DFT results

compound; space group; system; functional; calculated lowest direct bandgap [eV]; observed
two-layer pseudowollastonite (CaSiO3); C2/c; [001] axis strained uniaxially by -1.2%; M06-SX; 6.855; -
monoclinic Cd2HgZnS4; Cm; -; HSE; 1.727; -
spinel CdAl2O4; -; under +4.5% shear between [110] and [001]; evGW0@r²SCAN; 4.936; -
monoclinic Mg2ZnCdSe4; Cm; +3% biaxial strain parallel to (010), zero out-of-plane strain; r²SCAN; 1.868; -
tetragonal MgAs2; I4_122; -; rSCAN; 1.142; -
K2AgSbO4; I-4; -; DD-r²SCANH; 3.863; -
orthorhombic Al3BP3As; Pmm2; -; r²SCAN; 1.087; -
NaSe; P-1; on the lattice of NaS; HSE; 2.167; -
tetragonal LiAlSe2; I-42d; -; LDA; 2.850; LiAlSe2 (Pna21): band gap 3.6 eV (powder, optical band gap)
monoclinic Cs4SiCN4; C2/m; -; SCAN0; 3.225; -
monoclinic In2ZrF6; C2/m; [100] axis strained uniaxially by +1%; HSE; 3.934; -
trigonal Se; P3_121; (10-10) in-plane biaxial strain of -3%; HSE06+D3(BJ); 2.207; unstrained Se (P3221): smallest direct gap 1.95 eV (at an unstated temperature)
tetragonal CsKCa2P2; P4mm; -; SCAN; 2.058; -
orthorhombic InSbO4; Cmcm; -; MS-PBEl; 1.232; -
trigonal YIn2GaN4; P3m1; using the ScIn2GaN4 cell parameters; GGA-PBEsol; 0.865; -
Mg3Zn5S8; P3m1; -; r²SCANh; 3.555; -